crystal	space group	system	expt.	functional	remark	result
Bi3Sb2Se	Immm	-	-	r²SCAN	-	calculated E_g 0.0 eV
Ga2Nb5C3	R-3m	-	-	PET-OMat-S (machine-learned potential)	-	B_0 186 GPa
PtNiCo2W2Ti2	Cmmm	(001) biaxial strain, ε = +0.5%	-	r²SCAN	-	longest Pt–neighbour distance in the first coordination sphere 2.799 Å; strain perpendicular to the (001) plane -0.686 %
W3Se5Te	Cm	-	-	rev-vdW-DF2	-	volume 22 Å³ per atom
Ni5CrTi6	Cmmm	-	-	PBEsol	-	average DOS within approximately ±0.4 eV of the Fermi level 1.210 states/eV per atom
InRu4Zr5	P4/mmm	ε_[100] = +1.2%, uniaxial	-	r²SCAN	-	elastic strain energy 2.054 meV atom⁻¹; uniaxial tensile stress (negative in compression) 2.929 GPa
Al2Mn2Si	P-3m1	-	-	r²SCAN	-	v_t (polycrystal) 3.672 km s⁻¹; elastic-constant Debye temperature T_D 500.1 K
AlAuCa	Pnma	-	a = 7.282, b = 4.503, c = 7.789 Å (X-ray diffraction, on the paper's own axes)	r²SCAN	-	lattice constant a 7.300 Å; b lattice parameter 4.505 Å; lattice constant c 7.760 Å; mass per unit volume 6.873 g/cm^3; mean distance to the closest neighbouring atom 2.785 Å
MgCs4As2	R-3m	-	-	mBEEF	-	volume 50 Å³ per atom
Heusler-type trimanganese silicide	-	ε_biax = +1% in the (001) plane, all other strains zero	-	MACE-MPA-0 (machine-learned potential)	-	elastic strain energy 2.260 meV atom⁻¹; ⟨σ_∥⟩ (tension positive) 3.216 GPa
Zr3Te2	I4/mmm	-	-	PBEsol	doubtful: it includes the strain energy of another functional's geometry	enthalpy of formation -0.7 eV/atom
GeF4	C2/c	-	GeF4 (I-43m): volume = 16.50 Å³/atom (diffraction)	rVV10	-	volume 14 Å³ per atom
Bi4AgNi	P4/mmm	-	-	SevenNet-l3i5 (machine-learned potential)	without LO-TO splitting	highest Γ-point phonon frequency 96 1/cm
ZnBeGe2N4	Ama2	-	-	PBEsol	doubtful: it relaxed to a cell whose proportions differ from the given one's by over 8%	enthalpy of formation -0.4 eV/atom
PtCoCaSi2	I-4m2	-	-	r²SCAN	-	mass per unit volume 7.168 g/cm^3; mean distance to the closest neighbouring atom 2.520 Å; lattice constant a 4.053 Å; lattice constant c 9.879 Å; ⟨d⟩ from the Pt site to its 4 NNs 2.369 Å
ordered Hg0.5Cd0.5S0.75Se0.25	Pmm2	-	-	PBEsol	-	lowest Γ-point phonon frequency excluding acoustic modes (imaginary reported as negative) 24.37 1/cm; reflectivity at 589 nm 28.54 %; 589 nm refractive index 3.152; imaginary part of the refractive index at 589 nm 0.635; 193 nm refractive index 2.104; imaginary part of the refractive index at 193 nm 1.487